Simulation summary

TiTa4W3 (Pmmm); r²SCAN; net magnetic moment: 0.0 μB per atom
GeAsSe (Pnna); G0W0 with spin-orbit coupling; calculated band gap: 2.5 eV
MgAl2Te4 (I-4); an optimally tuned hybrid with spin-orbit coupling; calculated band gap: 3.2 eV
monoclinic germanium phosphide (C2/m), silicon in an interstitial position (Si_i); r2SCAN+rVV10, against HSE06's band edges; defect's donor level, below the conduction-band bottom: 1.06 eV; defect's deepest level, from the nearer band edge: 0.05 eV
Cu8Hg3TaSi4Te8Se8 (C2); r2SCAN+rVV10; formation energy: -0.2 eV per atom
Ta2Ru intermetallic (I4/mmm); r²SCAN; density: 15.57 g/cm³; energy above competing phases: 15 meV/atom; cohesive energy: 7.70 eV/atom; states at Fermi level: 0.65 per eV per atom
V3W6Mo2 (C2/m); r²SCAN; net magnetic moment: 0.0 μB per atom
Nb3B4 (niobium boride) (Immm); r²SCAN; volume: 10 Å³ per atom [experiment: volume = 10.97 Å³/atom (diffraction)]
Zr2ZnAl3 (R-3m), (11-23) surface; r²SCAN; surface energy: 1.9 J/m²
delafossite silver aluminate (R-3m); r²SCAN; density: 6.30 g/cm³; energy above competing phases: -59 meV/atom; cohesive energy: 5.21 eV/atom
CuMg2InS4 (copper magnesium indium sulfide) (I-42m), (102) facet; RPBE; adsorption energy of C by RPBE: 4.42 eV
Pb3GeTe4 (100) surface (Pm-3m); band alignment in G0W0 (on r2SCAN's bands) (remark: from the mean of two faces 0.6 eV apart; the crystal distorts in a learned potential); ionisation energy by G0W0: 4.96 eV; electron affinity by G0W0 at the most stable face: 4.22 eV
Na2Gd2Sb2Se9 (C2/m); r2SCAN+rVV10; density: 5.62 g/cm³; energy above competing phases: 4 meV/atom; cohesive energy: 3.85 eV/atom
wurtzite MgTe (P63mc); r2SCAN+rVV10; volume: 33 Å³ per atom [experiment: volume = 33.00 Å³/atom (diffraction)]
Ti4In2ON (P-3m1); r²SCAN; density: 6.56 g/cm³; energy above competing phases: 58 meV/atom; cohesive energy: 5.21 eV/atom; states at Fermi level: 0.63 per eV per atom
Ca2InPN4 (Pmn21); r²SCAN; density: 4.09 g/cm³; energy above competing phases: 158 meV/atom; cohesive energy: 4.50 eV/atom